Calculated properties

Compound & Symmetry & System & Functional & Remark & Result & observed \\
\hline
tetragonal Ba$_{2}$HfO$_{6}$Pb & No. 123 & uniaxial strain ∥ [100]: +3% & DFT-PBE & - & cell length c 8.473 angstrom; mass density 7.934 g/cm3; average nearest-neighbor distance 2.291 angstrom; shortest Hf–X distance (X in the first shell) 2.058 angstrom; maximum first-shell Hf–neighbour separation r$_{max}$ 2.200 angstrom; mean ε$_{trans}$ -0.625 % & - \\
tetragonal InN$_{4}$Sc$_{3}$ & No. 123 & - & RPBE & - & elastic stiffness c33 294.5 GPa; elastic stiffness c44 138.3 GPa; ν (Hill average) 0.212; longitudinal sound velocity v$_{l}$ (polycrystalline) 7.986 km/s; aggregate shear-wave velocity V$_{S}$ 4.826 km/s; θ$_{D}$^el 689.5 K & - \\
hexagonal AlB$_{5}$N$_{6}$ & No. 187 & at a pressure of 1 GPa & DFT (LDA) & - & V/N 9.3 Å^3/atom & - \\
WVSeTe3 & P3m1 & +2.4% biaxial strain in the (0001) plane & rev-vdW-DF2 & - & ε$_{⊥}$ (normal to the (0001) plane) -1.223 % & - \\
BrI$_{7}$Pb$_{2}$Sn$_{2}$ & - & two-dimensional structure, biaxial strain ε$_{∥}$ = +1% & hybrid DFT (HSE06) & doubtful & E$_{vac}$ − E$_{CBM}$ 3.94 eV & - \\
monoclinic Al$_{2}$GaIn$_{2}$Sb$_{5}$ & No. 8 & -4.5% isotropic strain within the (001) plane & vdW-DF2 & - & V/N 33.9 Å^3/atom & - \\
L12 Ni3Fe & Pm-3m & +0.8% biaxial strain in the (110) plane & DFT-PBEsol & - & V/N 10.7 Å^3/atom & unstrained Ni3Fe (Pm-3m): volume 11.14 Å³/atom (diffraction) \\
hexagonal FeMoSn & No. 194 & - & PET-OMat-S (machine-learned potential) & without LO-TO splitting & maximum zone-center phonon frequency (no LO-TO splitting) 227 cm⁻¹ & - \\